{"compound": "SnSiO4", "space_group": "P2", "system": "-1.5% uniaxial strain along [100]", "method": "DFT (r2SCAN)", "hole mass (harmonic mean over directions) [m_e]": 5.536}
{"compound": "Mg6CdZnS8", "space_group": "Cmmm", "method": "HSE06@PBE", "computed smallest direct gap [eV]": 1.996}
{"compound": "SnGeTe2", "space_group": "R-3m", "system": "(0001) plane strained biaxially by +1.6%", "method": "DFT (r2SCAN)", "lattice constant a [Å]": 4.428, "lattice constant c [Å]": 21.15, "density [g/cm³]": 6.193, "mean distance to the nearest neighbour [Å]": 3.073, "shortest distance from Ge to its first shell of neighbours [Å]": 3.039, "longest distance from Ge to its first shell of neighbours [Å]": 3.039}
{"compound": "Bi2ZrWO8", "space_group": "C2", "method": "MACE-MPA-0 (machine-learned potential)", "shear modulus (Hill average) [GPa]": 43.83, "Young's modulus (Hill average) [GPa]": 113.4, "Poisson's ratio (Hill average)": 0.294, "longitudinal speed of sound in a polycrystal [km/s]": 4.294, "transverse speed of sound in a polycrystal [km/s]": 2.321, "elastic Debye temperature [K]": 320.3}
{"compound": "Ba3SnTi2O9", "space_group": "Cmm2", "method": "DFT (r2SCAN)", "volume [Å³ per atom]": 13}
{"compound": "Sb2AlP3", "space_group": "P-3m1", "method": "DFT (PBE)", "density of states within about 0.2 eV of the Fermi level [states/eV per atom]": 0.341}
{"compound": "RbGaCrO4", "space_group": "Imm2", "method": "PBE+U", "net moment [μB per atom]": 0.3}
{"compound": "TaNbN2", "space_group": "P-6m2", "system": "+1.2% [1-100] uniaxial strain", "method": "WC", "density of states within about 0.2 eV of the Fermi level [states/eV per atom]": 0.077, "energy relative to the unstrained cell [meV/atom]": 2.669, "uniaxial stress, positive in tension [GPa]": 6.494}
{"compound": "NbP", "space_group": "I41md", "system": "+1% biaxial strain in the (001) plane", "method": "DFT (PBE)", "volume [Å³ per atom]": 16}
{"compound": "Sn7Si", "space_group": "P-43m", "method": "DFT (PBEsol)", "density [g/cm³]": 5.476, "mean distance to the nearest neighbour [Å]": 2.706, "lattice constant a [Å]": 6.387, "mean distance from the Sn site to its 4 nearest neighbours [Å]": 2.785}
{"compound": "In2Al5Sb7", "space_group": "I-4m2", "method": "DFT (PBEsol)", "hole mass (harmonic mean over directions) [m_e]": 0.128}
{"compound": "W3MoSSe7", "space_group": "P3m1", "system": "(0001) plane strained biaxially by -1%", "method": "GFN1-xTB (tight binding)", "remark": "doubtful: it relaxed to a cell whose proportions differ from the given one's by over 8%", "mean electron mass [electron masses]": 0.62}
{"compound": "GeYSbSe4", "system": "freestanding sheet, at the lattice parameters of GeBiSbSe4", "method": "rev-vdW-DF2", "computed band gap [eV]": 1.2}
{"compound": "BaMgTi2O6", "space_group": "R3m", "method": "DFT (r2SCAN)", "remark": "without LO-TO splitting", "top optical phonon [cm⁻¹]": 836}
{"compound": "IrCu", "space_group": "P-6m2", "system": "-0.75% [1-100] uniaxial strain", "method": "DFT (PBEsol)", "lattice constant a [Å]": 2.642, "lattice constant c [Å]": 4.282, "density [g/cm³]": 16.32, "mean distance to the nearest neighbour [Å]": 2.631, "shortest distance from Cu to its first shell of neighbours [Å]": 2.631, "longest distance from Cu to its first shell of neighbours [Å]": 2.663}
{"compound": "Ge4SeTe3", "space_group": "C2/m", "system": "under an applied pressure of 4 GPa", "method": "DFT (LDA)", "volume [Å³ per atom]": 23}
{"compound": "C5Si", "space_group": "P3m1", "system": "(0001) plane strained biaxially by -0.75%", "method": "DFT (r2SCAN)", "volume [Å³ per atom]": 7}
{"compound": "MgZnO2", "space_group": "P-1", "method": "MACE-MPA-0 (machine-learned potential)", "volume [Å³ per atom]": 10}
{"compound": "Li2SbNbS6", "space_group": "R-3", "method": "DFT (PBE)", "energy of formation [eV per atom]": -0.7}
{"compound": "MoSSe", "system": "freestanding sheet, uniaxial ε = +1.2% along the shortest lattice translation", "method": "Stillinger-Weber (force field)", "remark": "without LO-TO splitting", "top optical phonon [cm⁻¹]": 490}
{"compound": "InGaN2", "space_group": "R3m", "system": "-3.6% (0001) biaxial strain, out-of-plane dimension fixed", "method": "DFT (PBE)", "remark": "doubtful: the gap is so narrow that the bands may be inverted", "hole mass (harmonic mean over directions) [m_e]": 0.112}
{"compound": "Nb3WO8", "space_group": "C2/m", "method": "TPSS", "remark": "doubtful: the average over energy may be far from the value at the Fermi level itself, and can even change the other way", "density of states within about 0.4 eV of the Fermi level [states/eV per atom]": 0.440}
{"compound": "BiFe2AlO6", "space_group": "R3", "method": "DFT (PBE)", "energy of formation [eV per atom]": -1.6}
{"compound": "LaCuOSe (lanthanum copper oxyselenide)", "space_group": "P4/nmm", "system": "(001) plane strained biaxially by +1%", "method": "DFT (PBEsol)", "volume [Å³ per atom]": 18, "measured": "unstrained LaCuOSe (P4/nmm): volume = 18.19 Å³/atom (diffraction)"}